Calculations on SeO2 in I41/amd with optB88-vdW yield a volume of 14 Å³/atom. Measurements on SeO2 (P42/mbc) find a volume of 14.75 Å³/atom (286 K, diffraction).